ZrTi$_4$Ir [C2/m], (100) facet, 16.1 Å film by HSE03 -> computed band gap 0.00 eV
Fr$_2$Na$_3$I$_5$ [C2/m] by HSE06 -> computed band gap 4.40 eV
Sr$_2$Au$_2$PAs [P$\bar{6}$m2], (11$\bar{2}$0) facet, 8.8 Å film by sX-LDA -> computed band gap 0.74 eV
Fr$_4$HgAsP [P2$_1$/m] by HSE06 -> computed band gap 0.77 eV
Zn5SSe2Te2 [I-4m2], (100) surface, 4.1 Å film by PBEsol -> computed band gap 1.77 eV
NiCu$_4$ [I4/mmm] by r²SCAN -> computed band gap 0.00 eV [experiment: Cu0.8Ni0.2 (alloy): band gap = 0 eV (metallic, no gap)]
SrIrGaO$_6$ [P312] by EV93 -> computed band gap 0.00 eV
Ca$_2$PdIn [P4/mmm], (110) facet, 7.4 Å film by r²SCAN -> computed band gap 0.00 eV
Mg$_2$Zn$_3$S$_4$Se [Cm], (010) facet, 5.9 Å film by HSE06 -> computed band gap 3.68 eV
Zr$_3$Ir$_2$RhGa$_3$ [P$\bar{6}$2m], (10$\bar{1}$0) facet, 6.2 Å film by HISS -> computed band gap 0.00 eV
LaZnAl [Pnma], (001) surface, 11.2 Å film by HSE06 -> computed band gap 0.00 eV
AgSn$_5$ [Cmmm], (010) facet, 14.7 Å film by MS-B86bl -> computed band gap 0.00 eV
Rh$_3$BSn [I4/mcm] by HSE06 -> computed band gap 0.00 eV
Ba$_2$CaTcO$_6$ [I4/m] by PBEsol+DMFT -> computed band gap 0.00 eV
BaMgAu [P$\bar{6}$2m], (10$\bar{1}$0) facet, 7.0 Å film by r²SCAN -> computed band gap 0.00 eV
Sn$_2$Ge$_4$Te$_3$S$_3$ [Pm] by PBEsol -> computed band gap 0.24 eV
Ta$_4$W$_2$Mo$_3$ [P$\bar{3}$m1], (10$\bar{1}$0) facet, 15.6 Å film by HSE06 -> computed band gap 0.00 eV
BaCaAs2 [P-6m2], (11-20) surface, 7.1 Å film by GAM (remark: doubtful: the cells may differ in a second way, such as a distortion that only some of them made, so their differences needn't come from the stated change) -> computed band gap 0.00 eV
TiSn$_3$S$_3$Se$_5$ [Pm] by HSE06+D3 -> computed band gap 0.91 eV
CoGe [Pnma], (100) surface, 13.4 Å film by vdW-DF-cx -> computed band gap 0.00 eV [experiment: bulk CoGe (P213): band gap = 0 eV (metallic, no gap)]
Au2Ag3In2 [C2/m], (100) surface, 9.6 Å film by LDA -> computed band gap 0.00 eV
Sr2V2O7 [C2/m], (110) surface, 5.9 Å film by HSE06 -> computed band gap 4.98 eV [experiment: bulk Sr2V2O7 (P-1): band gap = 2.97 eV (powder, UV-visible absorption edge)]
MoSeTe [P6$_3$mc], freestanding sheet, 2 layers by r²SCAN -> computed band gap 0.76 eV
Y3Pd2Sn3 [P-62m], (10-10) surface, 6.5 Å film by PBEsol -> computed band gap 0.00 eV